DFT results

SrAg2Ge2 (space group I4/mmm)
functional: DFT-PBEsol
phonon-limited basal-plane resistivity at room temperature: 15.38 uOhm cm
e-ph resistivity at room temperature (I ∥ c): 8.163 uOhm cm
λ: 0.319
electron mean free path at room temperature: 12.71 nm

BaSi₂ (barium disilicide) (space group P6₃mc, no. 186)
functional: DFT-PBEsol
remark: doubtful
phonon-limited basal-plane resistivity at room temperature: 59.28 uOhm cm
e-ph resistivity at room temperature (I ∥ c): 62.91 uOhm cm
λ: 0.185
electron mean free path at room temperature: 10.66 nm

TiTaNbC₃ (space group P3̄m1, no. 164)
functional: DFT-r2SCAN
phonon-limited basal-plane resistivity at room temperature: 24.14 uOhm cm
e-ph resistivity at room temperature (I ∥ c): 25.99 uOhm cm
λ: 0.694
electron mean free path at room temperature: 4.361 nm

TiGaSb (space group P4/nmm, no. 129)
functional: DFT-r2SCAN
phonon-limited basal-plane resistivity at room temperature: 55.67 uOhm cm
e-ph resistivity at room temperature (I ∥ c): 97.75 uOhm cm
λ: 1.157
electron mean free path at room temperature: 1.906 nm

PtAu3 (space group P-6m2)
functional: DFT-PBEsol
phonon-limited basal-plane resistivity at room temperature: 3.910 uOhm cm
e-ph resistivity at room temperature (I ∥ c): 5.206 uOhm cm
λ: 0.229
electron mean free path at room temperature: 25.02 nm

BaCu₂Al (space group R3̄m, no. 166)
functional: DFT-r2SCAN
phonon-limited basal-plane resistivity at room temperature: 12.35 uOhm cm
e-ph resistivity at room temperature (I ∥ c): 96.05 uOhm cm
λ: 0.432
electron mean free path at room temperature: 8.116 nm

Zr₄Zn₃In (space group P4/mmm, no. 123), fixed Zr₄Au₃In cell
functional: DFT-PBEsol
phonon-limited basal-plane resistivity at room temperature: 25.40 uOhm cm
e-ph resistivity at room temperature (I ∥ c): 60.39 uOhm cm
λ: 0.567
electron mean free path at room temperature: 4.286 nm

delafossite PdCoO₂
functional: DFT-PBEsol
phonon-limited basal-plane resistivity at room temperature: 2.956 uOhm cm
e-ph resistivity at room temperature (I ∥ c): 445.8 uOhm cm
λ: 0.053
electron mean free path at room temperature: 48.27 nm
measured: resistivity = 3.05 μΩ cm (in the basal plane, 295 K, ion-beam-patterned bars), resistivity = 1070 μΩ cm (single crystal, along c, 300 K)

Hf₂TiNi (space group P4mm, no. 99)
functional: DFT-r2SCAN
remark: doubtful
phonon-limited basal-plane resistivity at room temperature: 84.43 uOhm cm
e-ph resistivity at room temperature (I ∥ c): 116.7 uOhm cm
λ: 1.030
electron mean free path at room temperature: 1.446 nm

Lu₃GeS₂ (space group P3̄m1, no. 164), fixed Sc₃GeS₂ cell
functional: DFT-PBEsol
phonon-limited basal-plane resistivity at room temperature: 31.81 uOhm cm
e-ph resistivity at room temperature (I ∥ c): 40.26 uOhm cm
λ: 0.435
electron mean free path at room temperature: 5.536 nm

WRuCu₂ (space group I4/mmm, no. 139)
functional: DFT-r2SCAN
phonon-limited basal-plane resistivity at room temperature: 15.26 uOhm cm
e-ph resistivity at room temperature (I ∥ c): 29.71 uOhm cm
λ: 0.565
electron mean free path at room temperature: 6.110 nm

BaGaSi (space group P6̄m2, no. 187)
functional: DFT-PBEsol
phonon-limited basal-plane resistivity at room temperature: 93.79 uOhm cm
e-ph resistivity at room temperature (I ∥ c): 404.7 uOhm cm
λ: 1.477
electron mean free path at room temperature: 1.718 nm

LaPtGe (space group P6₃/mmc, no. 194)
functional: DFT-r2SCAN
remark: doubtful
phonon-limited basal-plane resistivity at room temperature: 85.96 uOhm cm
e-ph resistivity at room temperature (I ∥ c): 226.1 uOhm cm
λ: 1.885
electron mean free path at room temperature: 1.353 nm
measured: LaPtGe (tetragonal LaPtSi-type, ordered ternary variant of alpha-ThSi2, I41md): electron–phonon coupling constant = 0.67 (by McMillan's formula, specific heat and Tc)

TiZn (space group P4/mmm, no. 123)
functional: DFT-r2SCAN
phonon-limited basal-plane resistivity at room temperature: 22.17 uOhm cm
e-ph resistivity at room temperature (I ∥ c): 26.78 uOhm cm
λ: 0.396
electron mean free path at room temperature: 4.399 nm

Y₂Ru₃Ni (space group R3̄m, no. 166), fixed Sc₂Ru₃Ni cell
functional: DFT-PBEsol
phonon-limited basal-plane resistivity at room temperature: 19.76 uOhm cm
e-ph resistivity at room temperature (I ∥ c): 78.58 uOhm cm
λ: 0.344
electron mean free path at room temperature: 7.512 nm

Y₃Mg₂In (space group P4/mmm, no. 123), fixed Y₃Ag₂In cell
functional: DFT-r2SCAN
phonon-limited basal-plane resistivity at room temperature: 46.41 uOhm cm
e-ph resistivity at room temperature (I ∥ c): 57.86 uOhm cm
λ: 0.377
electron mean free path at room temperature: 3.601 nm

Hf₂AlN (space group P6₃/mmc, no. 194), fixed Ti₂AlN cell
functional: DFT-r2SCAN
phonon-limited basal-plane resistivity at room temperature: 12.86 uOhm cm
e-ph resistivity at room temperature (I ∥ c): 17.94 uOhm cm
λ: 0.289
electron mean free path at room temperature: 10.21 nm

ZrTaAlC (space group P3̄m1, no. 164)
functional: DFT-r2SCAN
phonon-limited basal-plane resistivity at room temperature: 24.94 uOhm cm
e-ph resistivity at room temperature (I ∥ c): 43.52 uOhm cm
λ: 0.313
electron mean free path at room temperature: 8.509 nm

Ta5W (space group P4/mmm)
functional: DFT-PBEsol
phonon-limited basal-plane resistivity at room temperature: 10.67 uOhm cm
e-ph resistivity at room temperature (I ∥ c): 17.97 uOhm cm
λ: 0.682
electron mean free path at room temperature: 5.036 nm

La₃CdAl₃Ge₂ (space group P6̄2m, no. 189)
functional: DFT-PBEsol
remark: doubtful
phonon-limited basal-plane resistivity at room temperature: 91.59 uOhm cm
e-ph resistivity at room temperature (I ∥ c): 127.5 uOhm cm
λ: 0.418
electron mean free path at room temperature: 4.172 nm

Sr₂Al₃Ge (space group R3̄m, no. 166)
functional: DFT-r2SCAN
phonon-limited basal-plane resistivity at room temperature: 28.05 uOhm cm
e-ph resistivity at room temperature (I ∥ c): 37.13 uOhm cm
electron mean free path at room temperature: 6.530 nm

MgAuCu2 (space group I4/mmm)
functional: DFT-r2SCAN
phonon-limited basal-plane resistivity at room temperature: 4.416 uOhm cm
e-ph resistivity at room temperature (I ∥ c): 3.804 uOhm cm
λ: 0.236
electron mean free path at room temperature: 20.76 nm

TiNi2Cu (space group I-4m2)
functional: DFT-r2SCAN
phonon-limited basal-plane resistivity at room temperature: 8.509 uOhm cm
e-ph resistivity at room temperature (I ∥ c): 14.03 uOhm cm
λ: 0.151
electron mean free path at room temperature: 14.81 nm

RuIr₃ (space group I4/mmm, no. 139)
functional: DFT-r2SCAN
phonon-limited basal-plane resistivity at room temperature: 5.778 uOhm cm
e-ph resistivity at room temperature (I ∥ c): 6.013 uOhm cm
λ: 0.472
electron mean free path at room temperature: 7.380 nm

Rh₃Sn (space group P6₃/mmc, no. 194), fixed Ni₃Sn cell
functional: DFT-PBEsol
phonon-limited basal-plane resistivity at room temperature: 20.20 uOhm cm
e-ph resistivity at room temperature (I ∥ c): 9.409 uOhm cm
λ: 0.368
electron mean free path at room temperature: 7.623 nm

YScCTe (space group P3̄m1, no. 164), fixed YScCSe cell
functional: DFT-PBEsol
phonon-limited basal-plane resistivity at room temperature: 23.32 uOhm cm
e-ph resistivity at room temperature (I ∥ c): 100.1 uOhm cm
λ: 0.213
electron mean free path at room temperature: 10.94 nm

MgZr4Cu (space group P4/mmm)
functional: DFT-r2SCAN
phonon-limited basal-plane resistivity at room temperature: 52.77 uOhm cm
e-ph resistivity at room temperature (I ∥ c): 128.6 uOhm cm
λ: 0.476
electron mean free path at room temperature: 3.846 nm

SrAuGa₃ (space group I4mm, no. 107)
functional: DFT-r2SCAN
phonon-limited basal-plane resistivity at room temperature: 14.69 uOhm cm
e-ph resistivity at room temperature (I ∥ c): 19.59 uOhm cm
λ: 0.498
electron mean free path at room temperature: 8.653 nm

Mg₄IrRhGe₂ (space group P6̄m2, no. 187)
functional: DFT-r2SCAN
phonon-limited basal-plane resistivity at room temperature: 8.253 uOhm cm
λ: 0.260
electron mean free path at room temperature: 14.34 nm

Ru₂Rh (space group R32, no. 155)
functional: DFT-PBEsol
phonon-limited basal-plane resistivity at room temperature: 10.73 uOhm cm
e-ph resistivity at room temperature (I ∥ c): 8.940 uOhm cm
λ: 0.367
electron mean free path at room temperature: 7.928 nm

YAu₂Sn (space group I4/mmm, no. 139)
functional: DFT-r2SCAN
phonon-limited basal-plane resistivity at room temperature: 21.00 uOhm cm
e-ph resistivity at room temperature (I ∥ c): 21.00 uOhm cm
λ: 0.756
electron mean free path at room temperature: 5.830 nm

LaIrCu (space group P6̄m2, no. 187)
functional: DFT-r2SCAN
phonon-limited basal-plane resistivity at room temperature: 30.82 uOhm cm
e-ph resistivity at room temperature (I ∥ c): 53.77 uOhm cm
λ: 0.378
electron mean free path at room temperature: 5.385 nm